compound & symmetry & case & method & remark & result & lab value \\
\hline
diamond cubic Si & Fd-3m & - & DFT (PBEsol) & - & V/N 20.1 Å³ per atom & volume = 20.02 Å³/atom (300 K, diffraction) \\
Ga$_2$Al$_2$N$_2$PAs & #6 & 1:1 superlattice & DFT (PBEsol) & - & theoretical band gap 0.00 eV & - \\
CoTe$_2$ & - & freestanding sheet, two stacked monolayers, same orientation, tellurium above deeper-lying tellurium & MS2 & - & vacuum work function 5.23 eV & - \\
Co$_3$Fe & #25 & - & PET-OMat-S (machine-learned potential) & - & ΔH$_f$ 0.03 eV per atom & - \\
InGaAlAs2Sb & Pmn21 & 2 + 2 superlattice & DFT (PBE) & - & average distance from In to its 4 nearest neighbors 2.702 angstrom & - \\
NiCoSi$_2$Ge$_2$ & #123 & 2:2 superlattice & PET-OMat-S (machine-learned potential) & - & compression modulus 131 GPa & - \\
Mn2SbAs & P-6m2 & 3 + 3 superlattice & MACE-MPA-0 (machine-learned potential) & - & V/N 18.1 Å³ per atom & - \\
Cr3Si-type AlMo$_3$ & - & - & DFT (r2SCAN) & - & ΔH$_f$ -0.26 eV per atom & - \\
HfGe & #194 & - & DFT (PBE) & - & density of states within about 0.4 eV of the Fermi energy 0.348 states/eV per atom & - \\
Ge$_2$Sb$_2$S$_5$ & - & freestanding sheet, bilayer, one layer rotated by 180°, S directly above S & PBE0@PBE & - & valence band maximum below the vacuum level 5.95 eV & - \\
NiFeMn & #107 & - & DFT (PBE) & not the ground state & V/N 11.1 Å³ per atom & - \\
TiSe$_2$ & - & freestanding sheet, 2L, parallel, top-layer Se over bottom-layer Ti & r2SCAN+D3(BJ) & - & unit-cell edge length a 3.536 angstrom; ⟨d$_{NN}$⟩ 2.548 angstrom; vertical distance between the top and bottom atoms 9.322 angstrom; distance between the centres of the two layers 6.268 angstrom & - \\
SnGeSe$_4$ & #164 & 1:1 superlattice & PBE+D3(BJ) & - & density of states within about 0.4 eV of the Fermi energy 0.238 states/eV per atom; G$_{Hill}$ 18.19 GPa; Hill Young's modulus E$_H$ 46.79 GPa; second-order elastic constant C$_{11}$ 104.9 GPa; second-order elastic constant C$_{12}$ 35.52 GPa; second-order elastic constant C$_{13}$ 22.01 GPa & - \\
CdHgSSe & P222 & 2 + 2 superlattice & PET-MAD-S 1.6 (machine-learned potential) & - & compression modulus 52 GPa & - \\
InTe & - & freestanding sheet, 180°-twisted bilayer with Te in the hollow position & HSE06@PBE & - & theoretical minimum direct band gap 1.525 eV & - \\
SbGaSe$_2$Te & - & freestanding sheet, 2L, parallel, top-layer Se over bottom-layer Te & PBE+D3(BJ) & doubtful & vacuum work function 4.23 eV & - \\